We ran DFT-PBEsol on YbHCl (space group P4/nmm) and found that its atomic volume is 15.4 Å³ per atom.

When rhombohedral Al5 As2 Sb3 (space group No. 160) is calculated with DFT-HSE06, the atomic volume is 26.7 Å³ per atom.

We ran DFT-PBEsol on Hf2WTiC4 (space group R3m) and found that its atomic volume is 11.1 Å³ per atom.

We ran DFT-PBEsol on cubic P1 Rh1 Ti1 (space group No. 216) and found that its atomic volume is 15.4 Å³ per atom.

When orthorhombic Co1 Ni1 Sb1 Sn1 (space group No. 51) is calculated with DFT-r2SCAN, the atomic volume is 16.8 Å³ per atom.

We ran DFT-r2SCAN on Ge2STe (space group P21/m) and found that its atomic volume is 25.2 Å³ per atom.

When orthorhombic Cd1 Rb2 Sn1 (space group No. 63) is calculated with SG4, the atomic volume is 40.6 Å³ per atom.

We ran DFT-r2SCAN on Y16Sc3Al5O36 (space group P1) and found that its atomic volume is 14.0 Å³ per atom.

Experiment gives Au5Sn (R32) a volume of 17.88 Å³/atom (diffraction). When Au5Sn (space group C2/m) is calculated with DFT-r2SCAN, the atomic volume is 18.5 Å³ per atom.

We ran DFT-PBEsol on Ba6Pt2Au (space group P-31m) and found that its atomic volume is 44.2 Å³ per atom.

We ran OFR2 on orthorhombic Ag4 Ga1 Sb2 Sn1 (space group No. 25) and found that its atomic volume is 20.7 Å³ per atom.

We ran PET-OMat-S (machine-learned potential) on monoclinic Ag1 Cu1 Ti2 Zr2 (space group No. 6) and found that its atomic volume is 18.5 Å³ per atom.

When tetragonal Mn3 Ni2 (space group No. 123) is calculated with DFT-PBEsol (remark: doubtful), the atomic volume is 11.6 Å³ per atom.

When BiSbSeTe2 (space group R-3m) is calculated with rev-vdW-DF2, the atomic volume is 31.8 Å³ per atom.

When Ni2CoCu5Al8 (space group Amm2) is calculated with MACE-MPA-0 (machine-learned potential), the atomic volume is 12.6 Å³ per atom.

We ran DFT (LDA) on orthorhombic Ag5 Au3 Hf2 (space group No. 38) and found that its atomic volume is 17.1 Å³ per atom.